First-principles data

crystal & space group & case & theory & remark & result & experiment \\
\hline
YNb6Sn6 & P6/mmm & - & r2SCAN & - & cell length a 5.784 angstrom; lattice constant c 9.577 angstrom; ρ 8.132 g/cm^3; mean nearest-neighbor separation 2.935 angstrom; mean interatomic distance between niobium and its 10 nearest neighbouring atoms 2.922 angstrom & a = 5.75, c = 9.5 Å (293 K, diffraction) \\
wurtzite AlAs & P63mc & - & HSEsol & - & calculated largest energy gap near the Fermi level 2.383 eV; calculated highest occupied to lowest unoccupied eigenvalue gap 2.383 eV & AlAs (F-43m): band gap = 2.2 eV (0 K) \\
BiS2(001) surface & C2/m & 22.0 Å film & PBE0@PBE & - & calculated bandgap 2.47 eV & bulk BiS2 (C2/m): optical gap = 1.1 eV (at an unstated temperature, by UV-Vis-NIR spectroscopy) \\
2H-MoSe2 & - & Mo_Se⁰ defect, under +3.6% of biaxial strain in the (0001) plane, 24-atom cell, Mo-rich & LDA & doubtful: it includes the strain energy of another functional's geometry & ΔE_f 4.53 eV & - \\
NiAs-type CrSb & P63/mmc & (10-10) surface, 13.5 Å film & LDA & - & mean nearest-neighbor separation 2.642 angstrom; film thickness measured between the outermost atomic centers 12.38 angstrom; minimum atomic pair distance r_min 2.632 angstrom & - \\
Ba4Mg2In2Si3Ge & Fmm2 & Mg_i⁰ defect, 24-atom cell, from the pure elements & MACE-MPA-0 (machine-learned potential) & - & ΔE_f 0.72 eV & - \\
LiMg14Sn & Amm2 & V_Mg⁰ defect (site 6 of 7), 32-atom cell, from the pure elements & r2SCAN & - & ΔE_f 0.74 eV & - \\
Hf2CN & P4/mmm & - & PBEsol & doubtful & D(E) averaged from about 0.4 eV below to about 0.4 eV above E_F 0.231 states/eV per atom & - \\